* HfZrSe4 (P21/m): HSE06@PBE theoretical smallest direct gap 1.340 eV
* CuPt-type In₀.₅Ga₀.₅As, +1% biaxial strain in the (0001) plane, other dimensions held: HSE06 theoretical smallest direct gap 0.155 eV; vs measured: In0.5Ga0.5As (alloy, F-43m): band gap = 0.72 eV (polycrystal, 300 K, direct, n = 5e16 to 2.5e18 cm-3, photoconductivity)
* GeTiO₄ (Cmmm), on the lattice of GeSiO4: AM05 theoretical smallest direct gap 1.521 eV
* In₅AlP₂As₄ (Pm), -2.4% biaxial strain in the (001) plane, other dimensions held: vdW-DF2 (remark: doubtful: the gap is so narrow that the bands may be crossed or inverted) theoretical smallest direct gap 0.062 eV
* ordered Sn₀.₅Ge₂.₅N₄ (Pm): r2SCAN theoretical smallest direct gap 2.015 eV
* Cs₂PbSnBr₆ (P4/mmm), +2.4% biaxial strain in the (110) plane: LDA theoretical smallest direct gap 1.033 eV
* ScBiAl2O6 (R3), +3% biaxial strain in the (0001) plane, other dimensions held: HSE06 theoretical smallest direct gap 4.242 eV
* ordered PbS₀.₅Se₀.₅ (P4/nmm): GW (G₀W₀@PBE) theoretical smallest direct gap 0.710 eV; vs measured: PbS0.5Se0.5 (alloy, Fm-3m): band gap = 0.33 eV (300 K)
* CdO (Fm3̄m): r2SCAN (remark: doubtful: the gap is so narrow that the bands may be crossed or inverted) theoretical smallest direct gap 1.335 eV; vs measured: smallest direct gap = 2.28 eV (100 K, thermoreflectance)
* SrPbTi₂O₆ (Fm3̄m): HSEsol theoretical smallest direct gap 3.347 eV
* CdI2-type SnSe₂: GW (G₀W₀@PBE) theoretical smallest direct gap 1.306 eV; vs measured: smallest direct gap = 1.62 eV (CdI2 type, single crystal, 300 K, forbidden direct transitions, optical absorption edge)
* Cs₂Ge₂Cl₃Br₃ (P4̄m2): HSE06@PBE theoretical smallest direct gap 1.627 eV
* ordered MoSe₁.₅Te₀.₅ (Pmm2), -1.5% biaxial strain in the (010) plane: HSE06@PBE theoretical smallest direct gap 1.212 eV; vs measured: MoSe1.5Te0.5 (alloy, P63/mmc): optical gap = 1.42 eV (1 layer, photoluminescence peak)
* wurtzite AlSb (P63mc), +2.4% biaxial strain in the (0001) plane, other dimensions held: HSE06@PBE theoretical smallest direct gap 1.252 eV; vs measured: unstrained AlSb (F-43m): smallest direct gap = 2.21 eV (298 K)
* ordered Sc₀.₁₂₅Al₀.₈₇₅N (Cm): LDA theoretical smallest direct gap 4.064 eV
* GaAlN2 (Pmn21): r2SCAN theoretical smallest direct gap 3.444 eV
* Ge₂Bi₂Te₅ (R3m): rev-vdW-DF2 theoretical smallest direct gap 0.345 eV
* Ge3Si3N8 (Pm): HSE06 theoretical smallest direct gap 5.060 eV
* B1 BaSe, at 1.5 GPa: GW (G₀W₀@PBE) theoretical smallest direct gap 3.116 eV; vs measured: BaSe (NaCl structure, Fm-3m) at ambient pressure: smallest direct gap = 3.66 eV (2 K, at X)
* Ba₂ZrTiO₆ (Amm2): PBE0 theoretical smallest direct gap 5.346 eV
* cubic BaSnO₃: HSE06@PBE theoretical smallest direct gap 2.943 eV; vs measured: smallest direct gap = 3.57 eV (cubic perovskite, single crystal, 300 K, STEM-EELS)
* Ge5SiN8 (I-4): optB88-vdW theoretical smallest direct gap 1.956 eV
* zinkosite (ZnSO₄): PBE theoretical smallest direct gap 3.847 eV
* ordered CdS₀.₅Se₀.₅ (Pmn2₁): PBE0 theoretical smallest direct gap 2.422 eV